DFT results

InAl3PAs3 [Pmm2], at 8 GPa by r²SCAN -> ε_s 10.3
K2NiF4-type Rb2ZnF4 by r²SCAN -> ε_s 6.6
InVO4 [Cmcm], +1.6% uniaxial strain along [100] by PBEsol -> ε_s 9.5
Mg5S3Se2 [I-4m2] by r²SCAN -> ε_s 6.5
Ta2O5 [#65] by r²SCAN+D3(BJ)-ATM -> ε_s 149.6 [measured: Ta2O5 (amorphous): static permittivity 23]
Ga5AlN6 [#65] by r²SCAN -> ε_s 42.2
Sc3CuO6 [#2], +3% biaxial strain in (010), no Poisson relaxation by r²SCAN (remark: doubtful) -> ε_s 21.9
BeLiVO4 [#82] by PBEsol -> ε_s 7.7
KB2BiO6 [#148], at the lattice parameters of KB2SbO6 by PBEsol -> ε_s 8.5
t-ZrO2 by r²SCAN -> ε_s 55.9 [measured: static permittivity 26 (tetragonal, ceramic, 298 K, at 100 kHz)]
Al5P2As3 [#119], +2% biaxial strain in (110), no Poisson relaxation by r²SCAN -> ε_s 10.2
Cs4Si2AsP3 [#8] by r²SCAN -> ε_s 9.5
Ga2Sc2AlN5 [R3m], at 9 GPa by PBEsol -> ε_s 38.7
CsRb3Se2 [P-4m2] by PBEsol -> ε_s 6.4
tetragonal GeO2, ε = +2% along [110], all other strain components zero by LDA -> ε_s 14.4 [measured: unstrained GeO2 (P42/mnm): static permittivity 14.5 (single crystal, in the basal plane, infrared reflectance)]
Mg3Al2O6 [R3m], on the lattice of Mg3Ga2O6 by r²SCAN -> ε_s 13.9
In2Ga2AlAs3P2 [#8] by PBEsol (remark: doubtful) -> ε_s 14.7
RbPN2 [#227] by PBEsol -> ε_s 13.4
Be2Zn3CdSe3STe2 [#1] by r²SCAN -> ε_s 9.8
RbBrF [I4/mmm] by PBEsol -> ε_s 8.7
CsRbAl2S4 [#5], under uniaxial strain of -3% in the [010] direction by r²SCAN -> ε_s 7.4
NaSrRhF6 [#149] by r²SCAN -> ε_s 7.0
Cs2CaCd2S4 [C2/m] by PBEsol -> ε_s 11.6
SrTiO3 [#11], under uniaxial strain of +1.5% in the [001] direction by r²SCAN -> ε_s 9.7 [measured: unstrained SrTiO3 (cubic, Pm-3m): static permittivity 310]